GW (G0W0 from HSE06) run on chalcopyrite CdSnAs₂ finished: theoretical least direct gap = 0.31 eV, quasiparticle weight at valence top = 0.74, quasiparticle weight at conduction bottom = 0.76 [experiment: band gap = 0.26 eV]
r²SCAN+U run on Fr₂NaUCl₆ [#225] finished: volume = 33.5 Å³ per atom
r²SCAN+rVV10 run on Rb₂NaLuBr₆ [#225] finished: distance to the next valence band = 0.00 eV
DFT (r2SCAN) run on Mg₂Pd₂Zn₃ [#12] finished: interband ε2 (0.5 eV) = 74, interband ε2 (0.75 eV) = 43, interband ε2 (1 eV) = 29, interband ε2 (1.25 eV) = 21, interband ε2 (1.5 eV) = 14, interband ε2 (2 eV) = 15
r²SCAN shifted to the HSE06 gap run on Pb₂In(PO₄)(P₂O₇) [#14] finished: refractive index at long wavelengths = 1.81, electronic permittivity = 3.29, refractive index at 589 nm = 1.84, birefringence at long wavelengths = 0.021, birefringence at 589 nm = 0.022, Abbe number = 43
DFT (r2SCAN) run on Pd8GaSb2 [C2/m] finished: volume = 16.3 Å³ per atom
hybrid DFT (HSE06) run on FePd₅Ag₂ [#139] finished: theoretical band gap = 0.00 eV
r²SCAN+rVV10 run on Pu₂BrCl₃ [#12] finished: nearest neighbours (Pu–Cl) = 2.83 Å, nearest neighbours (Pu–Br) = 3.04 Å
DFT (r2SCAN) run on Sr₂MgPd₄P₃ [#115] finished: quadrupole coupling size (Mg) = 1.80 MHz, highest NQR line (Mg) = 0.539 MHz
DFT (r2SCAN) run on Ce(PO₄)Cl [#12] finished: formation energy = -2.85 eV per atom
DFT (r2SCAN) run on YOF [#61] finished: mean electron effective mass = 2.20 electron masses
DFT (r2SCAN) run on NiV2Se4 [C2/m] finished: states at the Fermi level per eV per atom of its element (Ni 3d) = 0.099, states at the Fermi level per eV per atom of its element (V 3d) = 0.15, states at the Fermi level per eV per atom of its element (Se 4p) = 0.035